- tetragonal Cd$_{3}$P$_{2}$, using the r²SCAN-relaxed structure: G0W0 and the Wannier-Mott model, for the lowest exciton, which may be dark or indirect (remark: with the binding by the Wannier–Mott model) calculated optical gap 0.44 eV; vs lab value: band gap 0.5 eV (bulk)
- CsCl-type CsBr, r2SCAN+rVV10 optimized structure: r2SCAN+rVV10 with independent particles and HSE06's gap, where absorption reaches 1 per μm calculated optical gap 5.79 eV; vs lab value: band gap 7.3 eV (CsCl type, mostly low-temperature values)
- K$_{3}$Cu$_{3}$Th$_{2}$S$_{7}$ in Cmcm, no. 63, using the r²SCAN-relaxed structure: r2SCAN with independent particles and HSE06's gap, where absorption reaches 1 per μm calculated optical gap 2.89 eV; vs lab value: optical gap 2.49 eV (at an unstated temperature, by optical spectroscopy)
- CaWO4 in I41/a, on the r2SCAN structure: r2SCAN with independent particles and r2SCAN's gap, where absorption reaches 1 per μm calculated optical gap 4.81 eV
- cubic KZnF$_{3}$, using the r²SCAN-relaxed structure: r2SCAN with independent particles and G0W0's gap, where absorption reaches 1 per μm (remark: by direct transitions alone, 1.88 eV above the indirect gap) calculated optical gap 10.23 eV
- EuGa$_{2}$Se$_{4}$ in Fddd, no. 70, r2SCAN+rVV10 optimized structure: r2SCAN+rVV10 with independent particles and HSE06's gap, where absorption reaches 1 per μm calculated optical gap 2.19 eV
- Ca$_{12}$Al$_{14}$O$_{33}$ in I-4, no. 82, using the r²SCAN-relaxed structure: r2SCAN with independent particles and HSE06's gap, where absorption reaches 1 per μm calculated optical gap 5.54 eV; vs lab value: Ca12Al14O33 (I-43d): band gap 7.0 eV (stoichiometric insulating C12A7, approximate)
- Cr$_{2}$O$_{3}$ in R-3c, no. 167, DFT+U geometry obtained with the r2SCAN functional: r2SCAN+U with independent particles and G0W0's gap, where absorption reaches 1 per μm (remark: by direct transitions alone, 0.06 eV above the indirect gap) calculated optical gap 3.51 eV; vs lab value: band gap 3.5 eV (eskolaite)
- corundum-type Mg$_{4}$Ta$_{2}$O$_{9}$, using the r²SCAN-relaxed structure: r2SCAN with independent particles and HSE06's gap, where absorption reaches 1 per μm calculated optical gap 6.01 eV
- cristobalite-like BPO$_{4}$, using the r²SCAN-relaxed structure: r2SCAN with independent particles and G0W0's gap, where absorption reaches 1 per μm (remark: by direct transitions alone, 0.94 eV above the indirect gap) calculated optical gap 12.19 eV
- delafossite CuAlO$_{2}$ in R-3m, no. 166, using the r²SCAN-relaxed structure: r2SCAN with independent particles and HSE06's gap, where absorption reaches 1 per μm (remark: by direct transitions alone, 0.49 eV above the indirect gap) calculated optical gap 3.98 eV
- claudetite (As$_{2}$O$_{3}$) in P2$_{1}$/c, no. 14, r2SCAN+rVV10 optimized structure: G0W0 and the Bethe-Salpeter equation, for the lowest exciton, which may be dark or indirect (remark: estimated for the indirect exciton, with the direct one at 5.48 eV) calculated optical gap 5.32 eV; vs lab value: band gap 4.0 eV (monoclinic)